DFT results

[r2SCAN+rVV10] ZnCN2 (I-4m2): heat of formation = -0.16 eV per atom
[DFT-r2SCAN] In3GaO6 (R-3), nonmagnetic calculation: heat of formation = -1.89 eV per atom
[r2SCAN+rVV10] Cs3Hg4 (Immm): heat of formation = -0.24 eV per atom
[DFT-PBEsol] ZrCo2Si2 (I4/mmm): heat of formation = -0.89 eV per atom
[DFT-r2SCAN] Y7Zr8OsN16 (P-1): heat of formation = -1.77 eV per atom
[DFT-r2SCAN] LiSrP (P63/mmc): heat of formation = -1.16 eV per atom
[DFT-r2SCAN] Pa2AuAl3 (P63/mmc): heat of formation = -0.45 eV per atom
[DFT-r2SCAN] Ni2MnGa (I4/mmm): heat of formation = -0.39 eV per atom [experimental value: Ni2MnGa (Fm-3m): formation enthalpy -119.2 kJ/mol (298 K, direct reaction calorimetry)]
[DFT-r2SCAN] Li2Mg6Al (Fmmm): heat of formation = -0.03 eV per atom
[DFT-r2SCAN] Nb3MnFe8 (R3m): heat of formation = -0.05 eV per atom
[DFT-r2SCAN] Hf4GeSi7 (P-1): heat of formation = -0.54 eV per atom
[r2SCAN0] Ge3SiO8 (P3221): heat of formation = -2.12 eV per atom
[r2SCANh] HgBeSe2 (I-42d): heat of formation = -0.60 eV per atom
[r2SCAN+rVV10] Sc5Bi4As (I4/mmm): heat of formation = -0.97 eV per atom
[r2SCAN+rVV10] Cs2SiCl6 (Fm-3m): heat of formation = -1.89 eV per atom
[DFT-r2SCAN] LiGaCl4 (P21/c): heat of formation = -1.61 eV per atom
[r2SCANh] defect chalcopyrite cadmium gallium telluride (I-4): heat of formation = -0.51 eV per atom
[r2SCAN+D4] Sb4Se3 (R-3m): heat of formation = -0.18 eV per atom
[r2SCAN+rVV10] Mg2InTaO6 (R3): heat of formation = -2.81 eV per atom
[DFT-r2SCAN] Y4NiRh3 (Pmmm): heat of formation = -0.73 eV per atom
[DFT-r2SCAN] Ca3RuO6 (P21/c): heat of formation = -2.41 eV per atom
[DFT-r2SCAN] Cr3Al2B2 (Cmmm): heat of formation = -0.34 eV per atom
[r2SCAN+rVV10] half-Heusler ZrNiBi: heat of formation = -0.39 eV per atom
[r2SCAN+U] Sc8Ga7RhF48 (R-3), no spin: heat of formation = -3.53 eV per atom
[r2SCAN+rVV10] Bi5Zr2O12 (C2/m): heat of formation = -2.00 eV per atom
[r2SCAN+rVV10] L12 ScIn3: heat of formation = -0.41 eV per atom
[DFT-HSE06] Ca4As2Se (I-42d): heat of formation = -1.55 eV per atom
[r2SCAN+rVV10] KScTe2 (R-3m): heat of formation = -1.49 eV per atom
[r2SCAN+rVV10] Cs3As2Cl9 (P-3m1): heat of formation = -1.61 eV per atom
[r2SCAN+rVV10] Heusler Ni2ZrIn (Fm-3m): heat of formation = -0.45 eV per atom
[DFT-r2SCAN] InSn2Te3 (P-3m1): heat of formation = -0.29 eV per atom
[DFT-PBEsol] LaFe2Ge2 (I4/mmm): heat of formation = -0.49 eV per atom